We ran r2SCAN+rVV10 on the (401) surface plane of potassium scandium oxide KSc3O5 (C2/m) (remark: may be polar) and found that its γ_surf is 1.15 J m-2.

We ran r2SCAN+U+rVV10 on the iron oxide FeO (I4/mmm) and found that its cell volume per atom is 10.2 Å³/atom. As measured, FeO (R-3m) has a volume of 10.04 Å³/atom (12 K, diffraction).

We ran DFT-r2SCAN on ScNbFeAl3 intermetallic (P-3m1) and found that its mean E_vac for a set of vacancies is 2.09 eV.

When the titanium arsenide TiAs2 (I4/mcm) is calculated with DFT-r2SCAN, the magnetic moment is 0.00 Bohr magnetons per atom.

When Ba8O48Ta14TcW (C2) is calculated with DFT-r2SCAN (remark: the magnetic order is undecided), the magnetic moment is 0.04 Bohr magnetons per atom.

We ran r2SCAN+rVV10 on the potassium tantalum selenide KTaSe2 (P63/mmc) (remark: with spin-orbit coupling) and found that its energy above the convex hull of competing phases is 55 meV atom⁻¹.

When the (0001) surface plane of cobalt zirconium bromide CoZr7Br6 (R-3) is calculated with DFT-r2SCAN, the ionization potential (IP) is 4.08 eV.

We ran r2SCAN+rVV10 on PbSnTe2 (Pmc21) and found that its calculated direct band gap is 0.82 eV.

When the (211) surface plane of niobium molybdenum germanide Nb2MoGe2 (P4/mbm) (slab: large) is calculated with DFT-r2SCAN, the ΔE_C* (r2SCAN) is 1.38 eV, the ΔE_O* (r2SCAN) is -2.16 eV and the E_ads(C) − E_ads(O) (r2SCAN) is 3.54 eV.

When Ge4Re3Te3 (Im-3m) is calculated with r2SCAN+rVV10, the magnetic moment is 0.00 Bohr magnetons per atom.

When vaterite LuBO3 (C2/c) is calculated with DFT-r2SCAN, the cell volume per atom is 10.4 Å³/atom. Experimentally, LuBO3 (R-3c) has a volume of 11.31 Å³/atom (diffraction).

When HfAu intermetallic (P4/nmm) is calculated with DFT-PBEsol, the calculated density is 16.55 g/cm3, the energy above the convex hull of competing phases is -19 meV atom⁻¹ and the electronic density of states at the Fermi level N(EF) is 0.51 per eV per atom.